[DFT-PBEsol] Zr2TiGeO8 (Imm2) (remark: without LO-TO splitting): highest Γ-point phonon frequency = 796 cm-1
[DFT-PBEsol] KAlSbH (R3m), +1% biaxial strain in the (0001) plane (remark: without LO-TO splitting): highest Γ-point phonon frequency = 1548 cm-1
[DFT-PBEsol] Pb7Ge4Si (P3m1) (remark: without LO-TO splitting): highest Γ-point phonon frequency = 321 cm-1
[DFT-PBEsol] LaZrAs (#129) (remark: without LO-TO splitting): highest Γ-point phonon frequency = 250 cm-1
[PET-OMAD-S (machine-learned potential)] NaTlCdSe2 (#12) (remark: without LO-TO splitting): highest Γ-point phonon frequency = 186 cm-1
[DFT-PBEsol] K2ZnZrS4 (P2/m) (remark: without LO-TO splitting): highest Γ-point phonon frequency = 325 cm-1
[PET-OMat-S (machine-learned potential)] SrAuIn2Ge (#107) (remark: without LO-TO splitting): highest Γ-point phonon frequency = 184 cm-1
[PET-OMat-S (machine-learned potential)] Sc6As2PSe3 (#12), +2.4% uniaxial strain along [100], other dimensions held (remark: without LO-TO splitting): highest Γ-point phonon frequency = 289 cm-1
[PET-OMat-S (machine-learned potential)] TiTaW2 (#216) (remark: without LO-TO splitting): highest Γ-point phonon frequency = 247 cm-1
[PET-OMat-S (machine-learned potential)] In3AlSbAs3 (#160) (remark: without LO-TO splitting): highest Γ-point phonon frequency = 341 cm-1
[PET-OMat-S (machine-learned potential)] FeCu3Si6N6 (#162) (remark: without LO-TO splitting): highest Γ-point phonon frequency = 1268 cm-1
[optB88-vdW] SrO2 (#71) (remark: without LO-TO splitting): highest Γ-point phonon frequency = 827 cm-1; vs measured: SrO2 (I4/mmm): highest zone-centre phonon 865 cm⁻¹ (powder, Raman)
[DFT-r2SCAN] Sn2PbSi (I-42d), +1% uniaxial strain along [110] (remark: without LO-TO splitting): highest Γ-point phonon frequency = 321 cm-1
[PET-OMat-S (machine-learned potential)] hcp Fe (P63/mmc), -1.5% biaxial strain in the (11-20) plane (remark: without LO-TO splitting): highest Γ-point phonon frequency = 330 cm-1
[DFT-r2SCAN] PdCu5 (#65) (remark: without LO-TO splitting): highest Γ-point phonon frequency = 247 cm-1
[GFN1-xTB (tight binding)] hcp Ru, +1.5% uniaxial strain along [0001] (remark: without LO-TO splitting): highest Γ-point phonon frequency = 164 cm-1